First-principles data

We ran DFT (PBEsol) on L12 Ni3Pd in Pm-3m and found that its theoretical density is 10.18 g/cc, its avg. NN distance rNN is 2.535 Å, its unit cell dimension a is 3.586 Å, its average nearest-neighbor distance around Ni (CN = 12) is 2.535 Å and its average nearest-neighbor distance around Pd (CN = 12) is 2.535 Å.

In experiments on Na3SbO4 (P2/c), a = 5.795, b = 6.595, c = 5.418 Å (diffraction, on the paper's own axes). We ran DFT (PBEsol) on Na3SbO4 in P2/c, No. 13 and found that its theoretical density is 4.293 g/cc, its avg. NN distance rNN is 2.113 Å, its unit cell dimension a is 5.809 Å, its cell parameter along the b axis is 6.602 Å, its c is 5.452 Å and its interaxial angle β in the conventional cell is 109.5 deg.

When Pb4SnS5 in C2/m, No. 12 is calculated with DFT (PBEsol), the theoretical density is 7.279 g/cc, the avg. NN distance rNN is 2.913 Å, the unit cell dimension a is 13.76 Å, the cell parameter along the b axis is 4.151 Å, the c is 10.16 Å and the interaxial angle β in the conventional cell is 119.5 deg.

We ran DFT (PBE) on Rh3Ir in Pmm2, No. 25 and found that its theoretical density is 14.65 g/cc, its avg. NN distance rNN is 2.705 Å, its unit cell dimension a is 2.730 Å, its cell parameter along the b axis is 4.400 Å, its c is 4.727 Å and its average nearest-neighbor distance around Rh (CN = 12) is 2.718 Å.

We ran r2SCAN meta-GGA on CaP3 in C2/m, No. 12 and found that its theoretical density is 2.725 g/cc, its avg. NN distance rNN is 2.363 Å, its unit cell dimension a is 8.662 Å, its cell parameter along the b axis is 7.231 Å, its c is 5.623 Å and its interaxial angle β in the conventional cell is 113.0 deg.

In the lab, BaSnO3 (Pm-3m) shows a density of 7.24 g/cm³. When cubic BaSnO3 is calculated with DFT (PBE), the theoretical density is 6.870 g/cc, the avg. NN distance rNN is 2.268 Å and the average nearest-neighbor distance around Sn (CN = 3) is 2.094 Å.

We ran DFT (PBE) on Hf2CN in P4/mmm, No. 123 and found that its theoretical density is 13.07 g/cc, its avg. NN distance rNN is 2.298 Å, its average nearest-neighbor distance around N (CN = 6) is 2.300 Å and its average nearest-neighbor distance around C (CN = 6) is 2.300 Å.

When BaSrHfZrO6 in P4/nmm, No. 129 is calculated with DFT (PBEsol), the theoretical density is 6.895 g/cc, the avg. NN distance rNN is 2.228 Å, the unit cell dimension a is 5.860 Å, the c is 8.286 Å, the average nearest-neighbor distance around Hf (CN = 6) is 2.062 Å and the average nearest-neighbor distance around Zr (CN = 6) is 2.082 Å.

When HfTi2NiSi4 in Pm is calculated with r2SCAN meta-GGA, the theoretical density is 6.086 g/cc, the avg. NN distance rNN is 2.412 Å, the unit cell dimension a is 4.918 Å, the c is 6.784 Å, the average nearest-neighbor distance around Ti (CN = 8) is 2.676 Å and the average nearest-neighbor distance around Hf (CN = 8) is 2.722 Å.

When ThScAs2 in P4/mmm, No. 123 is calculated with r2SCAN meta-GGA, the theoretical density is 7.175 g/cc, the avg. NN distance rNN is 2.902 Å, the average nearest-neighbor distance around Th (CN = 6) is 2.912 Å and the average nearest-neighbor distance around Sc (CN = 6) is 2.912 Å.

When Ni3Zn2Pt in C2/m is calculated with DFT (PBE), the theoretical density is 11.03 g/cc, the avg. NN distance rNN is 2.565 Å, the unit cell dimension a is 7.982 Å, the cell parameter along the b axis is 3.772 Å, the c is 5.185 Å and the interaxial angle β in the conventional cell is 104.5 deg.

We ran DFT (PBE) on Cd3HgSeS3 in Pm, No. 6 and found that its theoretical density is 5.466 g/cc, its avg. NN distance rNN is 2.580 Å, its unit cell dimension a is 6.927 Å, its cell parameter along the b axis is 4.250 Å, its c is 7.357 Å and its interaxial angle β in the conventional cell is 90.03 deg.

When Ca8P2SbAsI4 in P-1 is calculated with DFT (PBE), the theoretical density is 3.550 g/cc, the avg. NN distance rNN is 3.011 Å, the unit cell dimension a is 7.936 Å, the cell parameter along the b axis is 8.824 Å, the c is 8.843 Å and the average nearest-neighbor distance around As (CN = 6) is 2.941 Å.

When Li3NbTeS3 in R3m, No. 160 is calculated with DFT (PBEsol), the theoretical density is 2.429 g/cc, the avg. NN distance rNN is 2.381 Å, the unit cell dimension a is 8.938 Å, the c is 10.00 Å, the average nearest-neighbor distance around S (CN = 4) is 2.432 Å and the average nearest-neighbor distance around Te (CN = 4) is 2.806 Å.

In the lab, NbSi2 (P6222) shows a density of 5.7 g/cm³ (hexagonal, 298 K) and a = 4.795 Å (hexagonal). We ran DFT (PBE) on C40 NbSi2 and found that its theoretical density is 5.601 g/cc, its avg. NN distance rNN is 2.589 Å, its unit cell dimension a is 4.812 Å, its c is 6.611 Å and its average nearest-neighbor distance around Nb (CN = 10) is 2.716 Å.

Experiment gives CuInS2 (chalcopyrite, I-42d) a density of 4.75 g/cm³. We ran DFT (PBEsol) on CuInS2 in Ama2, No. 40 and found that its theoretical density is 4.846 g/cc, its avg. NN distance rNN is 2.323 Å, its unit cell dimension a is 7.759 Å, its cell parameter along the b axis is 7.765 Å, its c is 11.03 Å and its average nearest-neighbor distance around Cu (CN = 4) is 2.292 Å.

We ran DFT (PBE) on NaLi2Ag2F5 in Imm2 and found that its theoretical density is 4.508 g/cc, its avg. NN distance rNN is 2.187 Å, its unit cell dimension a is 3.155 Å, its cell parameter along the b axis is 4.804 Å, its c is 16.89 Å and its average nearest-neighbor distance around Na (CN = 6) is 2.354 Å.

We ran DFT-LDA on ZnCd3Se4 in P-43m, No. 215 and found that its theoretical density is 5.823 g/cc, its avg. NN distance rNN is 2.492 Å, its unit cell dimension a is 5.895 Å and its average nearest-neighbor distance around Se (CN = 4) is 2.555 Å.

When SiGe3N4O2 in P1 is calculated with DFT-LDA, the theoretical density is 4.252 g/cc, the avg. NN distance rNN is 1.721 Å, the unit cell dimension a is 5.020 Å, the cell parameter along the b axis is 5.387 Å, the c is 5.392 Å and the average nearest-neighbor distance around Si (CN = 4) is 1.696 Å.

When InGaAl2PAs3 in Amm2, No. 38 is calculated with DFT (PBEsol), the theoretical density is 4.378 g/cc, the avg. NN distance rNN is 2.456 Å, the unit cell dimension a is 4.048 Å, the cell parameter along the b axis is 8.111 Å, the c is 11.42 Å and the average nearest-neighbor distance around Ga (CN = 4) is 2.462 Å.

When Al5SbP2As2 in P1, No. 1 is calculated with DFT (PBEsol), the theoretical density is 3.384 g/cc, the avg. NN distance rNN is 2.419 Å, the unit cell dimension a is 6.955 Å, the cell parameter along the b axis is 6.957 Å, the c is 10.65 Å and the average nearest-neighbor distance around P (CN = 4) is 2.388 Å.

When SnPbGe2Si2 in P1, No. 1 is calculated with DFT (PBEsol), the theoretical density is 5.638 g/cc, the avg. NN distance rNN is 2.481 Å, the average nearest-neighbor distance around Sn (CN = 4) is 2.750 Å and the average nearest-neighbor distance around Pb (CN = 4) is 2.792 Å.

We ran DFT (PBEsol) on HfZrN2 in P4/mmm, No. 123 and found that its theoretical density is 10.66 g/cc, its avg. NN distance rNN is 2.263 Å, its average nearest-neighbor distance around Hf (CN = 6) is 2.263 Å and its average nearest-neighbor distance around Zr (CN = 6) is 2.263 Å.

When BaSiGe in I41md is calculated with DFT (PBEsol), the theoretical density is 5.056 g/cc, the avg. NN distance rNN is 2.713 Å, the unit cell dimension a is 4.670 Å, the c is 14.34 Å, the average nearest-neighbor distance around Ge (CN = 3) is 2.546 Å and the average nearest-neighbor distance around Si (CN = 3) is 2.546 Å.